DFT results

Compound & Symmetry & Case & measured & Theory & Remark & Result \\
\hline
YTiNb$_2$Ge$_2$ & P4mm, #99 & - & - & PET-MAD-S 1.6 (machine-learned potential) & - & formation enthalpy -0.59 eV/atom \\
Ga$_4$NP$_2$Bi & Pmm2, #25 & - & - & PBEsol & - & formation enthalpy -0.08 eV/atom \\
AlB2-type ScB$_2$ & - & - & volume 10.08 Å³/atom (diffraction) & LDA & - & mean atomic volume 9.6 Å³ per atom \\
HfTiRuPtSb2 & Cc & +2.4% uniaxial strain along [010], other dimensions held & - & BEEF-vdW & - & computed bandgap energy 0.85 eV \\
Mg$_6$CuZn & I4/mmm, #139 & - & - & PET-OMat-S (machine-learned potential) & - & mean atomic volume 19.7 Å³ per atom \\
KAuC$_2$ & P4/mmm, #123 & - & - & TM & - & mean atomic volume 22.7 Å³ per atom \\
K$_2$PbCl$_6$ & P$\bar{3}$m1, #164 & - & - & r²SCAN & - & average electron effective mass 0.53 m₀ \\
FePdPt$_2$ & P4/mmm, #123 & uniaxial strain ∥ [110]: -1.5% & - & r²SCAN & - & net magnetization 1.15 μB per atom \\
W$_4$VN$_5$ & P$\bar{6}$m2, #187 & - & - & PBEsol & - & mean atomic volume 9.7 Å³ per atom \\
Ag2SiSTe2 & Cmc21 & - & - & PBEsol & - & lowest q = 0 optical phonon frequency ν$_{opt}$ (minus sign if imaginary) 24.35 cm-1; average κ$_L$ at 300 K 0.415 W m⁻¹ K⁻¹; average κ$_L$ at 300 K (isotopically pure) 0.417 W m⁻¹ K⁻¹ \\
Sr$_2$ThS$_4$ & Cmmm, #65 & - & - & PBEsol & - & Debye temperature derived from elastic moduli 252.2 K \\
MnPt$_5$ & Cmmm, #65 & - & - & PBEsol & - & net magnetization 0.74 μB per atom \\
AlBNP & P3m1, #156 & -1.5% biaxial strain parallel to (0001) & - & vdW-DF3-opt2 & - & strain energy per atom 7.345 meV/atom; mean in-plane stress σ$_∥$ (positive = tensile) -6.902 GPa \\
ordered Mo$_{0.5}$W$_{0.5}$ & Amm2, #38 & - & - & LDA & doubtful & density of states within about 0.2 eV of the Fermi energy 0.525 states/eV per atom \\
NbPd$_2$ & I4/mmm, #139 & - & - & r²SCAN & - & basal-plane ρλ 14.20 10⁻¹⁶ Ω m²; ρ$_{0λ}$ along c 11.09 10⁻¹⁶ Ω m² \\
Hf2TiInC & P4/mmm & - & - & r²SCAN & - & length of lattice vector a 4.504 Å; cell parameter along the c axis 4.244 Å; D$_{calc}$ 10.26 g cm⁻³; mean nearest-neighbour (NN) spacing 2.368 Å \\
CaTi$_2$N$_3$ & Immm, #71 & - & - & HSE06 & - & bulk modulus K 186 GPa \\
Ti$_3$Mo & Immm, #71 & - & - & HSE06 & - & computed bandgap energy 0.00 eV \\
Ga$_2$Al$_3$P$_3$As$_2$ & R3m, #160 & +0.5% biaxial strain parallel to (0001) & - & PBEsol & doubtful & total (electronic + ionic) dielectric constant 12.1 \\
TiWS2Te2 & P-6m2 & - & - & r2SCAN+rVV10 & without LO-TO splitting & top zone-centre optical mode 366 cm-1 \\
VW2CN2 & C2 & - & - & PET-OMAD-S (machine-learned potential) & - & bulk modulus K 357 GPa \\
NaCaCdAs & F-43m & - & - & HSE06 & - & mean atomic volume 24.6 Å³ per atom \\
zinc blende CdTe & - & uniaxial strain ∥ [110]: +4.5% & unstrained CdTe (sphalerite, F-43m): band gap 1.5 eV (at Γ) & HSE06 & - & computed E$_g$^dir 1.363 eV \\
Ag$_4$Au$_2$TaNbS$_8$ & P$\bar{4}$m2, #115 & - & - & HSE06 & without LO-TO splitting & top zone-centre optical mode 407 cm-1 \\